DFT results

arsenic monoxide (P2_1/c)
functional: r2SCAN+rVV10
volume: 16.4 Å³/atom

langasite-type strontium gallogermanate
functional: DFT-r2SCAN
volume: 13.0 Å³/atom

MgZnHfO4 (P4122)
functional: DFT-r2SCAN
volume: 11.6 Å³/atom

Sc3ZrC2NHF (R3m)
functional: DFT-r2SCAN
volume: 11.9 Å³/atom

AgYBr2Cl2 (Cmmm)
functional: HSEsol
volume: 29.2 Å³/atom

LiNaO (P4/nmm)
functional: DFT-r2SCAN
volume: 9.9 Å³/atom

ZnCdSiO4 (Pnma)
functional: DFT-r2SCAN
volume: 11.9 Å³/atom

HfGaTe (P4/nmm)
functional: DFT-PBEsol
volume: 20.7 Å³/atom

Zn7Al22O40 (C2)
functional: DFT-r2SCAN
volume: 9.4 Å³/atom

InCsO2 (R-3m)
functional: DFT-r2SCAN
volume: 17.0 Å³/atom

MnGe2O6 (P4_2/mnm)
functional: r2SCAN+U
volume: 9.3 Å³/atom

MoZrC2 (P6_3/mmc)
functional: DFT-r2SCAN
volume: 11.4 Å³/atom

Cu7Bi8S15 (Pm)
functional: DFT-r2SCAN
volume: 23.3 Å³/atom

W3Mg2Rb2O12 (P2_13)
functional: DFT-r2SCAN
volume: 16.7 Å³/atom
measured: volume 16.42 Å³/atom (296 K, diffraction)

Ge31MoTe8Se24 (Cm)
functional: r2SCAN+rVV10
volume: 24.2 Å³/atom

NiCaSi (P4/nmm)
functional: DFT-r2SCAN
volume: 18.4 Å³/atom

Mg3Se2S (C2)
functional: r2SCAN+rVV10
volume: 24.8 Å³/atom

lanthanum orthophosphate (P2_1/c)
functional: DFT-HSE06
volume: 12.9 Å³/atom
measured: volume 12.66 Å³/atom (diffraction)

vanadium monoarsenide (P6_3/mmc)
functional: r2SCAN+rVV10
volume: 16.5 Å³/atom

ScTe2 (P-3m1)
functional: rev-vdW-DF2
volume: 29.5 Å³/atom

MoScCu8Tl22Br48 (P-1)
functional: r2SCAN+U+rVV10
volume: 29.0 Å³/atom

InSc2Ge2 (P4/mbm)
functional: DFT-r2SCAN
volume: 19.8 Å³/atom

Ga6Sr4O13 (I-43m)
functional: DFT-PBEsol
volume: 17.2 Å³/atom

Hf4ON (P2_1/c)
functional: DFT-r2SCAN
volume: 15.3 Å³/atom